DFT results

According to HSEsol, rhombohedral InAsNi2O6 [R3] (on the lattice of InSbNi2O6) has a calculated band gap of 2.24 eV.
At the SevenNet-l3i5 (machine-learned potential) level, tetragonal AgCuF2 [P4/mmm] shows an elastic constant C11 of 61.02 GPa, an elastic constant C12 of 63.93 GPa, an elastic constant C13 of 49.80 GPa, an elastic constant C33 of 58.52 GPa and an elastic constant C44 of -1.11 GPa.
At the DFT-PBE level, L12 NbZn3 shows an elastic constant C44 of 89.13 GPa, a Poisson's ratio (Hill average) of 0.254, a longitudinal speed of sound in a polycrystal of 5.296 km/s, a transverse speed of sound in a polycrystal of 3.040 km/s and an elastic Debye temperature of 404.5 K.
According to DFT (r2SCAN), transjordanite (dinickel phosphide) (-3.6% uniaxial strain along [0001]) has a volume of 10.8 Å³ per atom. Experimentally, unstrained Ni2P (P-62m) has a volume of 11.17 Å³/atom (diffraction).
At the DFT-PBE level, a nanosheet of vanadium disulfide shows a spin polarisation near the Fermi level of -0.53 %.
At the optB88-vdW level, tellurium-I shows a shear modulus (Hill average) of 17.01 GPa, a Young's modulus (Hill average) of 42.29 GPa, an elastic constant C11 of 39.13 GPa, an elastic constant C12 of 10.74 GPa, an elastic constant C13 of 25.32 GPa and an elastic constant C33 of 68.24 GPa. In the lab, it shows a shear modulus of 15.4 GPa, a Young's modulus of 39 GPa, a C11 of 32.7 GPa (single crystal, 295 K, sound velocity), a C12 of 9 GPa (single crystal, 293 K, ultrasonic), a C13 of 24.5 GPa (single crystal) and a C33 of 70 GPa (trigonal, single crystal).
At the DFT-PBEsol level, monoclinic HfZr5N6 [C2/m] (+1.5% uniaxial strain along [010], other dimensions held) shows a mean distance to the nearest neighbour of 2.258 Å, a shortest distance from Zr to its first shell of neighbours of 2.270 Å and a longest distance from Zr to its first shell of neighbours of 2.321 Å.
At the DFT (LDA) level, hexagonal TiMoS4 [P-6m2] shows a bulk modulus of 64 GPa.
At the DFT-PBEsol level, orthorhombic Fe2Co3Pt3 [Pmmm] shows a density of states within about 0.2 eV of the Fermi level of 0.901 states/eV per atom, a spin polarisation near the Fermi level of -55.30 % and a largest spin moment on one atom of 2.971 μB.
At the PBE+U level, monoclinic Li2EuSi6O14 [C2] shows a lattice constant a of 13.93 Å, a lattice constant b of 8.116 Å, a lattice constant c of 4.706 Å and a β of the conventional cell of 90.30 °.
According to DFT (r2SCAN), zinc-blende GaN [F-43m] (+2% biaxial strain in the (001) plane) (remark: without LO-TO splitting) has a highest zone-center phonon frequency of 535 cm⁻¹. Experiment gives unstrained GaN (F-43m) a highest zone-centre phonon of 552 cm⁻¹.
At the DFT-PBEsol level, trigonal InScN2 [P3m1] (at 6 GPa) shows a static dielectric constant of 12.7.
According to DFT-PBEsol, tetragonal Fe2CoAu [P4/mmm] (-3% biaxial strain in the (110) plane) has a density of states within about 0.2 eV of the Fermi level of 0.919 states/eV per atom, a mean Fermi velocity of 2.851 10⁵ m/s, a spin polarisation near the Fermi level of -64.57 % and a largest spin moment on one atom of 2.642 μB.
According to DFT-PBEsol, LaY2AlO6 [Pmn21] has a formation energy of -3.29 eV per atom.
At the PBE+D4 level, cubic Na6Te2O8FCl [Fm-3m] shows a mean electron effective mass of 0.59 electron masses.
According to hybrid DFT (HSE06), monoclinic AlGaAs2 [Cm] (remark: doubtful: it includes the strain energy of another functional's geometry) has an energy relative to the Pm order of 0.103 meV/atom.
According to DFT-PBE, cubic MgTi2O4 [Fd-3m] has a density of states within about 0.4 eV of the Fermi level of 0.584 states/eV per atom.
At the AM05 level, trigonal In3ScAl2N6 [P31m] (-1.6% uniaxial strain along [11-20]) shows a calculated smallest direct gap of 1.194 eV.
According to DFT-PBE, hcp silver (started as hcp) has a bulk modulus of 91 GPa. As measured, Ag (fcc, Fm-3m) has a bulk modulus of 104 GPa (293 K, adiabatic).
According to DFT-PBEsol, RbOH [P21/m] (+1.5% biaxial strain in the (010) plane, other dimensions held) has a mean distance to the nearest neighbour of 1.572 Å.
According to DFT-PBE, TaVN2 [Pmm2] (-3% uniaxial strain along [100]) (remark: without LO-TO splitting) has a highest zone-center phonon frequency of 633 cm⁻¹.
At the Tersoff (force field) level, orthorhombic Ge3Si5 [Cmm2] (+1.6% uniaxial strain along [010], other dimensions held) shows an energy relative to the unstrained cell of 2.925 meV/atom and a uniaxial stress, positive in tension of 2.721 GPa.
At the DFT (r2SCAN) level, tetragonal AlZn [P4/mmm] shows a formation energy of 0.12 eV per atom.
At the WC level, a nanosheet of germanium selenide (remark: doubtful) shows a mean electron effective mass of 0.20 electron masses.
At the HSE06@PBE level, tetragonal MgSnO2 [P4mm] shows a calculated band gap of 2.42 eV.
According to rigid-ion Morse (force field), monoclinic SnSi3O8 [C2/m] has a volume of 9.2 Å³ per atom.
According to DFT-PBEsol, KTlI2 [P-3m1] has a lowest optical phonon at the zone centre (negative if imaginary) of 41.21 cm⁻¹, a mean electronic relative permittivity of 4.157 and a long-wavelength refractive index (mean over directions) of 2.039.
According to DFT-PBEsol, rhombohedral Y2InGaO6 [R3] has a mean electron effective mass of 0.34 electron masses.
At the rev-vdW-DF2 level, Fe2OSeI2 [P4mm] shows a net magnetic moment of 0.67 μB per atom.
At the DFT (LDA) level, γ-silicon nitride [Fd-3m] (remark: doubtful: it includes the strain energy of another functional's geometry) shows an energy relative to the I-43d structure of -9.83 meV/atom.
According to DFT (LDA), marcasite-type FeSe2 [Pnnm] (-1.5% uniaxial strain along [001]) (remark: doubtful) has an energy relative to the unstrained cell of 2.610 meV/atom and a uniaxial stress, positive in tension of -3.523 GPa.
According to DFT-PBEsol, orthorhombic Co2IrAg [Pmm2] has a volume of 13.2 Å³ per atom.